First-principles data

[DFT (r2SCAN)] EuSe2 in I4/mcm, #140: atomic volume = 26.1 A^3/atom
[r²SCAN+U] La2MnRuO6 in R-3: atomic volume = 12.7 A^3/atom
[DFT (r2SCAN)] BaPdSi3 in I4mm: atomic volume = 19.9 A^3/atom
[DFT (r2SCAN)] Ta2BC in Pmmn, #59: atomic volume = 11.2 A^3/atom
[DFT (r2SCAN)] Ti2Fe2NiSi in Ama2, #40: atomic volume = 12.8 A^3/atom
[DFT (r2SCAN)] NiBO3 in R-3, #148: atomic volume = 8.2 A^3/atom
[DFT-PBE] La2MgGeO6 in R-3: atomic volume = 12.1 A^3/atom
[r²SCAN+rVV10] LiSrAgTe2 in P2/m: atomic volume = 28.6 A^3/atom
[r²SCAN0] LiBF4 in Cmcm: atomic volume = 10.1 A^3/atom; vs observed: LiBF4 (P3121): volume = 12.67 Å³/atom (200 K, diffraction)
[DFT (r2SCAN)] UNb2O7 in Cmcm: atomic volume = 13.0 A^3/atom; vs observed: volume = 12.96 Å³/atom (diffraction)
[r²SCAN+U] NiWO4 in I4_1/a, #88: atomic volume = 11.3 A^3/atom; vs observed: NiWO4 (P2/c): volume = 10.65 Å³/atom (diffraction)
[HSEsol] K2LiYP2 in Ibam, #72: atomic volume = 27.2 A^3/atom
[DFT (r2SCAN)] Na2RuTaO6 in P2_1/m, #11: atomic volume = 11.2 A^3/atom
[DFT (r2SCAN)] Ti2Cu4Sn3 in P3m1: atomic volume = 17.8 A^3/atom
[DFT-PBEsol] Na2CdSe2 in Ibam: atomic volume = 25.8 A^3/atom
[hybrid DFT (HSE06)] Cu2SiS3 in Imm2, #44: atomic volume = 17.8 A^3/atom
[r²SCAN+rVV10] KNiO2 in Cmcm, #63: atomic volume = 16.7 A^3/atom
[DFT-PBEsol] K2Ba2W3O12 in P1, #1: atomic volume = 20.3 A^3/atom
[hybrid DFT (HSE06)] perovskite CsCdF3: atomic volume = 18.3 A^3/atom
[DFT (r2SCAN)] simmonsite (Na2LiAlF6): atomic volume = 10.3 A^3/atom; vs observed: volume = 10.65 Å³/atom (diffraction)
[DFT-PBE] Hf2AlGe2 in P4/mbm, #127: atomic volume = 18.2 A^3/atom
[DFT (r2SCAN)] LaNi8BeSi4 in I4/mcm, #140: atomic volume = 12.1 A^3/atom
[DFT (r2SCAN)] LiPb in R-3m, #166: atomic volume = 23.5 A^3/atom; vs observed: volume = 22.21 Å³/atom (diffraction)
[DFT (r2SCAN)] GdZrH4 in P4/mmm, #123: atomic volume = 10.6 A^3/atom
[r²SCAN+U] Ra11VO13 in Pm, #6: atomic volume = 22.1 A^3/atom
[r²SCAN+rVV10] Cu5Ta2S8 in I-42m, #121: atomic volume = 20.8 A^3/atom
[r²SCAN+U] BaPaUO6 in P4/nmm: atomic volume = 17.9 A^3/atom
[DFT (r2SCAN)] Ta2VRe in Fm-3m, #225: atomic volume = 16.0 A^3/atom
[DFT (r2SCAN)] ScPtAu in I4mm, #107: atomic volume = 17.7 A^3/atom
[DFT (r2SCAN)] ZrNbSb in I4/mmm: atomic volume = 21.2 A^3/atom
[r²SCAN+rVV10] Ba5(Se3)(HF2)2F6 in P1, #1: atomic volume = 19.7 A^3/atom
[DFT-PBE] ordered Ba1.5Ca0.5Si in P2_1/m, #11: atomic volume = 35.7 A^3/atom